Computed values

Task: estimate the rev-vdW-DF2 result for an atomically thin sheet of MoO3-II (1-layer slab).
Answer: CBM depth below vacuum 7.02 eV
In experiments on MoO3 (Pnma), the electron affinity is 6.4 eV.

Task: estimate the PBE+D3(BJ) result for the (010) face of monoclinic ordered In0.5Al0.5P (space group #8) (thickness t = 4.0 Å).
Answer: CBM depth below vacuum 3.69 eV

Task: estimate the rev-vdW-DF2 result for an atomically thin sheet of tetragonal WS3 (space group #130) (3L).
Answer: CBM depth below vacuum 4.97 eV

Q: What does optB86b-vdW give for an atomically thin sheet of ε-InSe (2L)?
A: The CBM depth below vacuum is 4.78 eV.
In experiments on InSe (layered, R3m), the electron affinity is 4.45 eV (few layers).

Task: estimate the PBE result for an atomically thin sheet of BiOCl.
Answer: CBM depth below vacuum 4.75 eV

Q: What does rSCAN give for an atomically thin sheet of rhombohedral ScGeSbTe4 (space group #160) (1-layer slab) (remark: doubtful)?
A: The CBM depth below vacuum is 4.57 eV.

Q: What does HSE06@PBE give for a sheet of InB2N3?
A: The CBM depth below vacuum is 1.58 eV.

Q: What does HSEsol give for the (11-20) face of trigonal In2AlP2As (space group #156) (thickness t = 8.2 Å)?
A: The CBM depth below vacuum is 3.88 eV.

Task: estimate the PBE+D3(BJ) result for an atomically thin sheet of trigonal ordered GaSe0.5S0.5 (space group #156) (3L) (remark: doubtful).
Answer: CBM depth below vacuum 4.53 eV

Q: What does PBE give for the (11-20) surface of KTlBr2 (space group P-3m1) (4.5 Å film)?
A: The CBM depth below vacuum is 2.03 eV.

Task: estimate the PBE result for a substitutional Sb impurity at the S site in a sheet of GaS (1 out of 18) (remark: doubtful).
Answer: CBM depth below vacuum 5.81 eV

Task: estimate the HSE06 result for an atomically thin sheet of Ga8TeSe3S4 (remark: doubtful).
Answer: CBM depth below vacuum 3.53 eV

Task: estimate the PBE result for the (110) face of orthorhombic NaSi2N3 (space group #36) (thickness t = 4.8 Å).
Answer: CBM depth below vacuum 1.35 eV

Q: What does PBE give for the (10-10) face of wurtzite AlN (thickness t = 10.8 Å)?
A: The CBM depth below vacuum is 2.84 eV.
In experiments on AlN (wurtzite, P63mc), the electron affinity is 1.9 eV (298 K).

Q: What does LDA give for the (010) face of α-V2O5 (thickness t = 17.5 Å)?
A: The CBM depth below vacuum is 6.05 eV.
In the lab, V2O5 (Pmmn) shows an electron affinity of 6.46 eV.

Task: estimate the PBE+D3(BJ) result for an atomically thin sheet of 2H-PbI2 (3L).
Answer: CBM depth below vacuum 3.84 eV

Q: What does LDA give for a sheet of Bi2PCl2I (space group Pmn21) (1 layer)?
A: The CBM depth below vacuum is 4.18 eV.

Task: estimate the revPBE result for the (001) face of monoclinic ZrO2 (space group #14) (thickness t = 7.8 Å).
Answer: CBM depth below vacuum 3.01 eV
When ZrO2 (phase not stated) is measured, the electron affinity is 2.5 eV.

Task: estimate the RPBE result for the (100) surface of BaSrF4 (space group P4/nmm) (8.4 Å film).
Answer: CBM depth below vacuum 0.97 eV

Q: What does LDA give for a sheet of Zr2SSe3 (space group Cm) (1 layer)?
A: The CBM depth below vacuum is 5.45 eV.

Task: estimate the rev-vdW-DF2 result for a sheet of Ge2PBr (space group Pmn21) (1 layer).
Answer: CBM depth below vacuum 4.46 eV

Task: estimate the rev-vdW-DF2 result for an atomically thin sheet of 3R-MoS2 (space group #160) (2L) (remark: doubtful).
Answer: CBM depth below vacuum 4.47 eV
As measured, MoS2 (P63/mmc) has an electron affinity of 4 eV.

Task: estimate the PBE result for a sheet of Janus PtSSe (space group P3m1) (2 layers) (remark: doubtful).
Answer: CBM depth below vacuum 5.15 eV

Q: What does HSE06@PBE give for the (100) surface of CsO3Cl (space group Pmn21) (6.6 Å film)?
A: The CBM depth below vacuum is 0.87 eV.

Q: What does PBE give for the (11-20) surface of InGaAsSb (space group R3m) (6.6 Å film)?
A: The CBM depth below vacuum is 4.42 eV.

Task: estimate the PBE0@PBE result for an atomically thin sheet of monoclinic ordered HfS0.5Se1.5 (space group #6) (2L).
Answer: CBM depth below vacuum 4.40 eV

Task: estimate the PBEsol result for the (010) face of příbramite (CuSbSe2) (thickness t = 10.1 Å).
Answer: CBM depth below vacuum 4.28 eV
As measured, CuSbSe2 (Pnma) has an electron affinity of 3.84 eV (hydrazine solution-processed film, from valence band edge plus gap).

Task: estimate the r2SCAN+D4 result for a sheet of SO6I2 (space group C2/c) (2 layers).
Answer: CBM depth below vacuum 5.32 eV

Q: What does PBE give for a (11-20)-cut slab of InGaNAs (with a thickness of about 7 Å, orientation given in the ordered crystal's own axes)?
A: The CBM depth below vacuum is 4.38 eV.

Q: What does rVV10 give for an atomically thin sheet of 3R-MoSSe (space group #160) (2L) (remark: doubtful)?
A: The CBM depth below vacuum is 3.80 eV.

Task: estimate the r²SCAN result for the (001) face of α-cristobalite SiO2 (space group #92) (thickness t = 8.8 Å).
Answer: CBM depth below vacuum 4.29 eV
When SiO2 (phase not stated) is measured, the electron affinity is 0.9 eV.

Task: estimate the r²SCAN result for the (10-10) face of trigonal KAlMo2O8 (space group #164) (thickness t = 9.7 Å).
Answer: CBM depth below vacuum 5.86 eV